First-principles data

| crystal | symmetry | case | theory | volume [Å³/atom] | observed |
|---|---|---|---|---|---|
| α-lithium aluminum oxide | - | [1-100] axis strained uniaxially by +2.4% | vdW-DF-C09 | 8.4 | unstrained LiAlO2 (P41212): volume 10.43 Å³/atom (345 K, diffraction) |
| CuBiSCl2 | Cmcm | - | r²SCAN+D3(BJ) | 21.3 | volume 21.81 Å³/atom (diffraction) |